DFT results

According to r2SCAN, harmonic, SrAu₁₀Zn₂ (Fmmm, #69) has a lowest optical phonon at Γ (negative if imaginary) by r2SCAN of 27 cm⁻¹, a highest phonon at Γ without the LO shift by r2SCAN of 213 cm⁻¹, a lowest phonon among the waves that double the cell (negative if imaginary) by r2SCAN of 13 cm⁻¹, a most imaginary phonon (negative, or 0 if there is none) by r2SCAN of 0 cm⁻¹, a top of the phonon spectrum by r2SCAN of 214 cm⁻¹ and a mean phonon frequency by r2SCAN of 88 cm⁻¹. According to r2SCAN, harmonic, B2 TiRe has a lowest optical phonon at Γ (negative if imaginary) by r2SCAN of 276 cm⁻¹, a highest phonon at Γ without the LO shift by r2SCAN of 276 cm⁻¹, a lowest phonon among the waves that double the cell (negative if imaginary) by r2SCAN of 117 cm⁻¹, a most imaginary phonon (negative, or 0 if there is none) by r2SCAN of 0 cm⁻¹, a top of the phonon spectrum by r2SCAN of 335 cm⁻¹ and a mean phonon frequency by r2SCAN of 200 cm⁻¹. According to r2SCAN, harmonic, Hf₃Si₂ (P4/mbm, #127) has a lowest optical phonon at Γ (negative if imaginary) by r2SCAN of 101 cm⁻¹, a highest phonon at Γ without the LO shift by r2SCAN of 418 cm⁻¹, a lowest phonon among the waves that double the cell (negative if imaginary) by r2SCAN of 68 cm⁻¹, a most imaginary phonon (negative, or 0 if there is none) by r2SCAN of 0 cm⁻¹, a top of the phonon spectrum by r2SCAN of 418 cm⁻¹ and a mean phonon frequency by r2SCAN of 206 cm⁻¹. At the r2SCAN, harmonic level, Zr₂Se₃ (C2/m, #12) shows a lowest optical phonon at Γ (negative if imaginary) by r2SCAN of 61 cm⁻¹, a highest phonon at Γ without the LO shift by r2SCAN of 259 cm⁻¹, a lowest phonon among the waves that double the cell (negative if imaginary) by r2SCAN of -68 cm⁻¹, a most imaginary phonon (negative, or 0 if there is none) by r2SCAN of -68 cm⁻¹ and a top of the phonon spectrum by r2SCAN of 259 cm⁻¹. According to r2SCAN, harmonic, Sr₃Nb₂O₇ (I4/mmm, #139) has a lowest optical phonon at Γ (negative if imaginary) by r2SCAN of 77 cm⁻¹, a highest phonon at Γ without the LO shift by r2SCAN of 621 cm⁻¹, a lowest phonon among the waves that double the cell (negative if imaginary) by r2SCAN of -57 cm⁻¹, a most imaginary phonon (negative, or 0 if there is none) by r2SCAN of -57 cm⁻¹ and a top of the phonon spectrum by r2SCAN of 750 cm⁻¹. According to r2SCAN, harmonic, MgScAlO₄ (P2₁/m, #11) has a lowest optical phonon at Γ (negative if imaginary) by r2SCAN of 143 cm⁻¹, a highest phonon at Γ without the LO shift by r2SCAN of 812 cm⁻¹, a lowest phonon among the waves that double the cell (negative if imaginary) by r2SCAN of 73 cm⁻¹, a most imaginary phonon (negative, or 0 if there is none) by r2SCAN of 0 cm⁻¹, a top of the phonon spectrum by r2SCAN of 866 cm⁻¹ and a mean phonon frequency by r2SCAN of 424 cm⁻¹. In the lab, MgScAlO4 (alloy, R-3m) shows a highest zone-centre phonon of 840 cm⁻¹ (polarised Raman scattering). According to r2SCAN+rVV10, harmonic, Ba₃In₄Bi₄ (Immm, #71) has a lowest optical phonon at Γ (negative if imaginary) by r2SCAN of -7 cm⁻¹, a highest phonon at Γ without the LO shift by r2SCAN of 111 cm⁻¹, a lowest phonon among the waves that double the cell (negative if imaginary) by r2SCAN of -7 cm⁻¹ and a top of the phonon spectrum by r2SCAN of 115 cm⁻¹. According to r2SCAN, harmonic, ZrRuSi (P-62m, #189) has a lowest optical phonon at Γ (negative if imaginary) by r2SCAN of 104 cm⁻¹, a highest phonon at Γ without the LO shift by r2SCAN of 385 cm⁻¹, a lowest phonon among the waves that double the cell (negative if imaginary) by r2SCAN of -78 cm⁻¹, a most imaginary phonon (negative, or 0 if there is none) by r2SCAN of -78 cm⁻¹ and a top of the phonon spectrum by r2SCAN of 404 cm⁻¹. According to r2SCAN, harmonic, cubic lanthanum aluminate (Pm-3m, #221) has a lowest optical phonon at Γ (negative if imaginary) by r2SCAN of 156 cm⁻¹, a highest phonon at Γ without the LO shift by r2SCAN of 664 cm⁻¹, a lowest phonon among the waves that double the cell (negative if imaginary) by r2SCAN of -106 cm⁻¹, a most imaginary phonon (negative, or 0 if there is none) by r2SCAN of -106 cm⁻¹ and a top of the phonon spectrum by r2SCAN of 787 cm⁻¹. According to r2SCAN, harmonic, HfNbSn (I4/mmm, #139) has a lowest optical phonon at Γ (negative if imaginary) by r2SCAN of 69 cm⁻¹, a highest phonon at Γ without the LO shift by r2SCAN of 244 cm⁻¹, a lowest phonon among the waves that double the cell (negative if imaginary) by r2SCAN of -42 cm⁻¹, a most imaginary phonon (negative, or 0 if there is none) by r2SCAN of -42 cm⁻¹ and a top of the phonon spectrum by r2SCAN of 252 cm⁻¹. At the r2SCAN, harmonic level, YAuBi (F-43m, #216) shows a lowest optical phonon at Γ (negative if imaginary) by r2SCAN of 94 cm⁻¹, a highest phonon at Γ without the LO shift by r2SCAN of 136 cm⁻¹, a lowest phonon among the waves that double the cell (negative if imaginary) by r2SCAN of 9 cm⁻¹, a most imaginary phonon (negative, or 0 if there is none) by r2SCAN of -25 cm⁻¹ and a top of the phonon spectrum by r2SCAN of 140 cm⁻¹. According to r2SCAN, harmonic, CuCd₂GaTe₄ (I-4, #82) has a lowest optical phonon at Γ (negative if imaginary) by r2SCAN of 42 cm⁻¹, a highest phonon at Γ without the LO shift by r2SCAN of 203 cm⁻¹, a lowest phonon among the waves that double the cell (negative if imaginary) by r2SCAN of 34 cm⁻¹, a most imaginary phonon (negative, or 0 if there is none) by r2SCAN of 0 cm⁻¹, a top of the phonon spectrum by r2SCAN of 213 cm⁻¹ and a mean phonon frequency by r2SCAN of 114 cm⁻¹.